DFT results

Compound & Symmetry & Theory & Volume per atom [Å³/atom] & experimental value \\
\hline
Co$_3$Pd$_2$ & #12 & SevenNet-0 (machine-learned potential) & 13 & - \\
In2Ga3AlN6 & Cm & MACE-MPA-0 (machine-learned potential) & 13 & - \\
Si2CGe & Pmn21 & DFT (PBE) & 16 & - \\
Nb2C & P-3m1 & DFT (PBE) & 14 & - \\
In$_2$Ni$_3$LiMg$_2$ & #115 & DFT (PBEsol) & 15 & - \\
GeSi2N4 & I-42d & MACE-MPA-0 (machine-learned potential) & 10 & - \\
ordered Cs$_{0.5}$Rb$_{0.5}$NiCl$_3$ & #187 & PET-OMat-S (machine-learned potential) & 27 & - \\
ordered Sr$_{0.5}$Ca$_{0.5}$TiO$_3$ & #121 & DFT (PBEsol) & 11 & - \\
rhombohedral bismuth(III) selenide & - & PBE+D3(BJ) & 28 & volume 28.38 Å³/atom (diffraction) \\
GaAl$_2$As$_3$ & #36 & r2SCAN+rVV10 & 23 & - \\
sodium (Na) & #229 & LAK & 37 & volume 39.49 Å³/atom (293 K, diffraction) \\
SnGe4 & C2/m & MACE-MPA-0 (machine-learned potential) & 26 & - \\
ordered Al$_{0.5}$Ga$_{0.5}$P & #115 & revPBE & 21 & - \\
B1 aluminum nitride & - & r2SCAN meta-GGA & 8 & AlN (P63mc): volume 10.43 Å³/atom (diffraction) \\
ordered Ga$_{0.5}$Al$_{0.5}$N & #156 & DFT-LDA & 11 & - \\
Si$_3$C$_2$ & #8 & PET-OMAD-S (machine-learned potential) & 12 & - \\
ε-Ag3Sn & Pmmn & DFT (PBE) & 19 & volume 18.49 Å³/atom (diffraction) \\
Li$_3$PSe$_2$S$_2$ & #42 & PBE+D4 & 21 & - \\
ordered CuBr$_{0.5}$I$_{0.5}$ & #156 & DFT-LDA & 24 & - \\
chalcopyrite lithium indium telluride & #122 & PET-OMat-S (machine-learned potential) & 34 & - \\
KInTe2 & I4/mcm & DFT (PBE) & 36 & volume 33.53 Å³/atom (diffraction) \\
thortveitite (Sc2Si2O7) & C2/m & MACE-MPA-0 (machine-learned potential) & 12 & volume 11.47 Å³/atom (diffraction) \\
Sn$_2$Zn$_2$MgCaSe$_8$ & #5 & PET-MAD-S 1.6 (machine-learned potential) & 29 & - \\
GeSb$_2$Se$_2$Te$_2$ & #166 & PET-OMAD-S (machine-learned potential) & 26 & - \\